DFT results

According to DFT (PBEsol), rhombohedral Cr2Ti3Si2C7 [R3m, no. 160] has a volume of 11 Å³ per atom. According to r2SCAN meta-GGA, RhCuTe4 [P2/m] (at 2 GPa) has a volume of 24 Å³ per atom. According to PET-MAD-S 1.6 (machine-learned potential), orthorhombic VMo2TiSi4 [Pmm2, no. 25] has a volume of 14 Å³ per atom. At the HSE06 hybrid DFT level, tetragonal Ru3WMo4 [P4/mmm, no. 123] (remark: doubtful: it includes the strain energy of another functional's geometry) shows a formation energy per atom of 0.2 eV atom⁻¹. At the HSE06 hybrid DFT level, monoclinic ordered Si0.25Ge0.75N [Pm, no. 6] shows a conduction-band effective mass of 0.41 m_0. According to r2SCAN meta-GGA, LaCu2Pt3 [Cmmm] has a mass per unit volume of 13.57 g cm⁻³, a mean NN distance of 2.677 Å, a unit-cell edge length a of 5.120 Å, a lattice constant b of 9.397 Å, a lattice parameter c of 4.330 Å and an average Cu-site bond length (8 nearest neighbors) of 2.614 Å. At the r2SCAN meta-GGA level, rhombohedral InBiSe2 [R3m, no. 160] (remark: without LO-TO splitting) shows a highest Γ-point phonon frequency of 158 cm⁻¹. According to r2SCAN meta-GGA, 10H-ZnS [P63mc, no. 186] has a static dielectric constant ε_0 of 8. Measurements on ZnS (sphalerite, F-43m) find a static permittivity of 8.3 (at 10^12 Hz). According to DFT-LDA, trigonal Pt2Rh [P-3m1, no. 164] has a formation energy per atom of 0.0 eV atom⁻¹. According to PET-OMAD-S (machine-learned potential), LiVTe2 [P63/mmc] (-1% biaxial strain in the (0001) plane) (remark: without LO-TO splitting) has a highest Γ-point phonon frequency of 318 cm⁻¹. At the optB86b-vdW level, tetragonal PdTa2 [I4/mmm, no. 139] shows a volume of 17 Å³ per atom. At the DFT (PBEsol) level, GaPV2O8 [C2/m] (on the lattice of AlGaV2O8) shows a lowest zone-center optical phonon frequency (negative if imaginary) of 136.5 cm⁻¹. At the DFT (PBEsol) level, rhombohedral PbLi2GeCl6 [R3, no. 146] shows an elastic stiffness constant C13 of 11.11 GPa, an elastic stiffness constant C33 of 26.85 GPa, an elastic stiffness constant C44 of 8.92 GPa, a Poisson's ratio from the Hill-averaged bulk and shear moduli of 0.312, a speed of sound (longitudinal, polycrystalline) of 2.883 km s⁻¹ and a v_t (polycrystal) of 1.506 km s⁻¹. At the DFT (PBEsol) level, tetragonal Bi2Pb3Ca2O2 [P-4m2, no. 115] shows an elastic stiffness constant C33 of 57.68 GPa, an elastic stiffness constant C44 of 15.94 GPa, a Poisson's ratio from the Hill-averaged bulk and shear moduli of 0.339, a speed of sound (longitudinal, polycrystalline) of 3.088 km s⁻¹, a v_t (polycrystal) of 1.526 km s⁻¹ and a Θ_D (elastic) of 173.0 K. At the PET-OMat-S (machine-learned potential) level, rhombohedral NbLiO3 [R3c, no. 161] ((0001)-plane biaxial strain: +1%) shows a volume of 11 Å³ per atom. Experiment gives unstrained NbLiO3 (R3c) a volume of 10.62 Å³/atom (293 K, diffraction). According to r2SCAN meta-GGA, monoclinic Zn2SrF6 [C2/m, no. 12] ((001)-plane biaxial strain: -2.4%) has a static dielectric constant ε_0 of 7.